DFT results

Within HSE06, Li2CO3 [P42mc] is found to have a calculated minimum direct band gap of 6.90 eV and a density ρ of 1.78 g/cm3. As measured, Li2CO3 (C2/c) has an optical gap of 7.5 eV (roughly, between 7.1 and 7.6 eV by the onset's assumed shape, at 295 K, by reflection electron energy loss spectroscopy) and a density of 2.11 g/cm³ (273 K).
zircon thorium germanate was studied in HSE06, where its calculated minimum direct band gap equals 5.99 eV.
Within r2SCAN, Cs$_2$Cr$_3$SbTe$_2$ [Amm2] is found to have a calculated minimum direct band gap of 0.50 eV.
Within PBE, K$_4$SnO$_4$ (potassium orthostannate) [P$\bar{1}$] is found to have a calculated minimum direct band gap of 2.42 eV.
RbLaTi$_2$O$_6$ [Pmm2] was studied in r2SCAN, where its calculated minimum direct band gap equals 2.88 eV.
Bi$_6$O$_{13}$ [Imm2] was studied in HSE06, where its calculated minimum direct band gap equals 1.91 eV.
NaLaOsH6 [F-43m] was studied in HSE06, where its calculated minimum direct band gap equals 3.93 eV.
LiMn$_2$F$_6$ [P4$_2$nm] was studied in r²SCAN+U, where its calculated minimum direct band gap equals 1.08 eV.
Na2CaO2 [P-3m1] was studied in HSE06, where its calculated minimum direct band gap equals 4.36 eV.
Within HSE06, orthorhombic cesium lead tribromide is found to have a calculated minimum direct band gap of 3.82 eV.
LiB$_3$O$_5$ (lithium triborate) [Amm2] was studied in HSE06, where its calculated minimum direct band gap equals 4.88 eV, its density ρ equals 2.14 g/cm3 and its E$_{hull}$ (compound itself excluded from the hull) equals 172 meV atom⁻¹. Experimentally, LiB3O5 (Pna21) has a band gap of 7.78 eV (298 K, direct) and a density of 2.47 g/cm³ (single crystal).
Within r²SCAN+U, Bi$_2$VO$_5$ [I4mm] is found to have a calculated minimum direct band gap of 1.72 eV.
ordered Cs$_{0.5}$Na$_{0.5}$Au [I$\bar{4}$2d] was studied in r2SCAN, where its calculated minimum direct band gap equals 2.03 eV.
Within HSE06, CsAg$_2$Bi [I4$_1$/amd] is found to have a calculated minimum direct band gap of 0.24 eV.
BeP2O6 [C2] was studied in PBE0, where its calculated minimum direct band gap equals 9.18 eV, its density ρ equals 2.72 g/cm3 and its E$_{hull}$ (compound itself excluded from the hull) equals 10 meV atom⁻¹.
NH$_4$I$_7$ [R3m] was studied in HSE06, where its calculated minimum direct band gap equals 2.04 eV.
Within HSE06, Lu$_4$Cu$_6$S$_9$ [P$\bar{1}$] is found to have a calculated minimum direct band gap of 2.57 eV.
LiCaP [Pnma] was studied in r²SCANh, where its calculated minimum direct band gap equals 2.44 eV, its density ρ equals 1.85 g/cm3 and its E$_{hull}$ (compound itself excluded from the hull) equals 93 meV atom⁻¹.
Rb2AgBiBr6 [Fm-3m] was studied in HSE06, where its calculated minimum direct band gap equals 3.25 eV and its density ρ equals 4.40 g/cm3.
LiTlS [P213] was studied in HSE06, where its calculated minimum direct band gap equals 2.72 eV.
Within r²SCAN+rVV10, (SF2)(N3S3F3) [P1] is found to have a calculated minimum direct band gap of 2.51 eV.
Within HSE06, MoN$_2$ (molybdenum dinitride) [P$\bar{6}$m2] is found to have a calculated minimum direct band gap of 1.76 eV.
Cs2HgSnPo4 [P4/nbm] was studied in HSE06, where its calculated minimum direct band gap equals 0.92 eV.
Within HSE06, Na2CuP [Cmcm] is found to have a calculated minimum direct band gap of 1.47 eV, a density ρ of 2.95 g/cm3 and an E$_{hull}$ (compound itself excluded from the hull) of -40 meV atom⁻¹.
NaRaSF [P4/nmm] was studied in HSE06, where its calculated minimum direct band gap equals 3.96 eV.
Ba$_5$Al$_{16}$S$_{29}$ [P1] was studied in HSEsol, where its calculated minimum direct band gap equals 3.67 eV, its density ρ equals 3.01 g/cm3 and its E$_{hull}$ (compound itself excluded from the hull) equals 43 meV atom⁻¹.
Within HSE06, PbBrF [C2/m] is found to have a calculated minimum direct band gap of 4.15 eV.
MnCr2S4 [C2/m] was studied in r2SCAN, where its calculated minimum direct band gap equals 1.00 eV.
CsAlCl$_4$ (cesium aluminum chloride) [I$\bar{4}$] was studied in HSE06, where its calculated minimum direct band gap equals 7.20 eV.
Within r2SCAN, Ar$_2$KVF$_6$ [Fm$\bar{3}$m] (no spin) is found to have a calculated minimum direct band gap of 3.78 eV.
Within r²SCAN+rVV10, TlTmTe$_2$ [P6$_3$/mmc] (remark: 4f levels left out) is found to have a calculated minimum direct band gap of 1.93 eV.
Within r²SCAN+rVV10, Na$_2$TcO$_3$ [C2/m] is found to have a calculated minimum direct band gap of 2.11 eV.